Simulation summary

Task: estimate the r²SCAN0 result for 3R-molybdenum(IV) selenide.
Answer: calculated band gap 2.14 eV
Measurements on MoSe2 (R3m) find an optical gap of 1.54 eV (nanostructure, 1 layer, photoluminescence).

Task: estimate the PBEsol result for ordered Zr0.5Ti0.5PtSi in No. 115.
Answer: single-crystal elastic constant C13 137.9 GPa, single-crystal elastic constant C33 242.7 GPa, single-crystal elastic constant C44 83.91 GPa, Hill-averaged Poisson ratio 0.321, aggregate compressional wave velocity VP 5.385 km/s and isotropic aggregate VS 2.765 km/s

Q: What does LDA give for LaNiCu2 in No. 166 (on the lattice of SrNiCu2)?
A: The mean density of states in a window of roughly ±0.2 eV centred on EF is 0.929 states/eV per atom and the Fermi velocity averaged over the Fermi surface is 2.552 10⁵ m/s.

Task: estimate the LDA result for Ga2AlBSb4 in No. 111.
Answer: lowest zone-centre optic mode frequency (negative when imaginary) 55.20 cm^-1

Q: What does PET-OMat-S (machine-learned potential) give for CaNa2SiSTe3 in No. 8?
A: The bulk elastic modulus is 21 GPa.

Q: What does HSE06 give for Ge3As4 in I-43d (on the lattice of Zr3As4)?
A: The calculated band gap is 0.00 eV.

Task: estimate the PBEsol result for Sr4Te3 in No. 166 (remark: without LO-TO splitting).
Answer: highest-frequency Γ mode without LO–TO splitting 149 cm^-1

Q: What does HISS give for Cu3Au-type VPt3 (+3% uniaxial strain along [001], other dimensions held)?
A: The lowest zone-centre optic mode frequency (negative when imaginary) is 110.7 cm^-1.

Task: estimate the PBEsol result for InGa2BAs4 in No. 160 (-2.4% biaxial strain in the (0001) plane) (remark: without LO-TO splitting).
Answer: highest-frequency Γ mode without LO–TO splitting 617 cm^-1

Q: What does HSE06 give for Mg2BN2Cl in No. 15?
A: The ⟨d⟩ from the Cl site to its 2 NNs is 2.478 angstrom.

Task: estimate the WC result for TaAgNiCu in No. 119 (on the lattice of TaRhNiCu).
Answer: total magnetic moment per atom 0.00 μB/atom

Task: estimate the rev-vdW-DF2 result for Sr2PtGe in No. 38.
Answer: volume per atom 28.9 Å³ per atom